DFT results

With r²SCAN+U+rVV10 fit to orders, we obtain for chromium tantalum oxide (Cr2TaO6) in C2/m, #12 (transition: Néel) a Néel temperature in the mean-field approximation from a fit to the energies of magnetic configurations of 628 K, a Curie-Weiss temperature from energy mapping of 628 K and a spin-wave bandwidth from exchange constants fitted to magnetic orderings of 242 meV.

Calculations on BaSrScTaO6 in I-4, #82 with HSE yield an E_f of -3.31 eV/atom.

With r²SCANh, we obtain for KNO in C2/m, #12 a calculated minimum direct band gap of 4.79 eV, a mass per unit volume of 2.42 g/cm3 and a formation energy with respect to competing phases of 8 meV/atom.

Calculations on calcium magnesium oxide (Ca4MgO5) in C2/m, #12 with r²SCAN yield a magnetic moment per atom of 0.00 μB per atom.

Calculations on AuCl3 in P21/c with r²SCAN+rVV10 yield a magnetic moment per atom of 0.00 μB per atom.

With r²SCAN+U, we obtain for Co2PtCl6 in P-3m1 (remark: the magnetic order is undecided) a largest atom-resolved magnetic moment of 2.68 Bohr magnetons, a net magnetization of 0.23 T and an energy gain of the FM state over the most stable alternative spin configuration of -1 meV per magnetic atom.

With HSE, we obtain for silver titanium bromide (Ag2TiBr6) in R3, #146 a calculated band gap Eg of 1.83 eV.

With r²SCAN+U, we obtain for Pb3Cr2(PO4)4 in P2_1/c, #14 an E_f of -2.34 eV/atom.

With HSE, we obtain for cesium silver gallium fluoride (Cs2AgGaF6) in R-3m, #166 a calculated minimum direct band gap of 4.94 eV.

With HSE06 with spin-orbit coupling, we obtain for Li4Mg2P2Te in P3m1, #156 an Eg,dir − Eg (HSE06+SOC) of 0.75 eV and a HSE06 band gap reduction due to spin-orbit coupling of 0.12 eV.

With GGA-PBE, we obtain for intermetallic Ce2Mn2Fe15 in R-3m, #166 an E_f of 0.02 eV/atom.

With r²SCAN, we obtain for the (221) surface plane of intermetallic Ti3Pt in Pm-3m, #221 a γ_surf of 2.05 J/m2.

With r²SCAN+rVV10, we obtain for Ag2FeGaS4 in I-4 a largest atom-resolved magnetic moment of 3.56 Bohr magnetons, a net magnetization of 0.00 T and an energy gain of the FM state over the most stable alternative spin configuration of -58 meV per magnetic atom.

Calculations on manganite (MnO(OH)) with r²SCAN+U yield a mass per unit volume of 4.28 g/cm3 and a formation energy with respect to competing phases of -23 meV/atom. Measurements on it find a density of 4.3 g/cm³ (manganite (γ)).

With r²SCAN+rVV10, we obtain for Na4P2S7 in Cm, #8 an E_f of -0.91 eV/atom.

With r²SCAN+U+rVV10, we obtain for cesium cobalt chloride (CsCo2Cl5) in Cmmm, #65 an E_f of -1.33 eV/atom.

Calculations on intermetallic Li2PtSn in F-43m, #216 with r²SCAN+rVV10 yield an atomic volume of 15.5 Å³ per atom.

Calculations on Ge2N2S in Cmc2_1, #36 with HSE yield a calculated minimum direct band gap of 4.00 eV, a mass per unit volume of 4.31 g/cm3 and a formation energy with respect to competing phases of 50 meV/atom.

With r²SCAN+rVV10, we obtain for cesium beryllium chromium chloride (Cs2BeCrCl6) in P-1, #2 a magnetic moment per atom of 0.00 μB per atom.

With HSE, we obtain for Bi2Hg3S2Cl8 in C2/m a calculated minimum direct band gap of 4.12 eV. In experiments on it, the band gap is 3.26 eV (optical measurement).

Calculations on RbPO3 in Cc, #9 with HSE yield a magnetic moment per atom of 0.00 μB per atom.

Calculations on Bi2TeSe2 in P-3m1, #164 with r²SCAN+rVV10 yield a mass per unit volume of 7.41 g/cm3 and a cohesive energy (E_coh) of 2.94 eV/atom. In the lab, Bi2TeSe2 (tetradymite structure, R-3m) shows a density of 7.94 g/cm³ (from X-ray cell).

Calculations on niobium molybdenum cobalt boride (NbMo2Co2B5) in Cmcm, #63 with r²SCAN yield an atomic volume of 9.4 Å³ per atom.

With r²SCAN+rVV10, we obtain for thallium chloride (TlCl) in Pm-3m, #221 a magnetic moment per atom of 0.00 μB per atom.

With r²SCAN, we obtain for lithium iron arsenide (LiFeAs) in I-4m2, #119 an E_f of -0.29 eV/atom.

Calculations on CaHBr in P4/nmm with r²SCAN+rVV10 yield a mass per unit volume of 3.47 g/cm3, a formation energy with respect to competing phases of -41 meV/atom and a cohesive energy (E_coh) of 3.56 eV/atom. In experiments on it, the density is 3.41 g/cm³ (PbFCl type).

Calculations on Mg3Mn2VO6 in C2 (element: V) with PBEsol+U+V (U and V by linear response) yield a largest atomic magnetic moment from PBEsol+U+V of 4.21 Bohr magnetons.

With GGA-PBE, we obtain for Li2AgSn in Fm-3m a mass per unit volume of 5.74 g/cm3, a formation energy with respect to competing phases of 61 meV/atom, a cohesive energy (E_coh) of 2.54 eV/atom and a N(EF) of 0.30 per eV per atom.

With PBE+U, we obtain for monoclinic CrF2 an E_f of -2.85 eV/atom. In the lab, CrF2 (P21/c) shows a formation enthalpy of -761.5 kJ/mol (298 K).

With r²SCAN, we obtain for FeTiMoSe4 in Cm a mass per unit volume of 6.14 g/cm3, a formation energy with respect to competing phases of 168 meV/atom, a cohesive energy (E_coh) of 4.29 eV/atom and a N(EF) of 0.08 per eV per atom.

With r²SCAN, we obtain for thulium silver fluoride (TmAgF4) in P4/nbm, #125 an E_f of -3.39 eV/atom.

With r²SCAN, we obtain for La4Mg2NiAl3 in Immm a magnetic moment per atom of 0.00 μB per atom.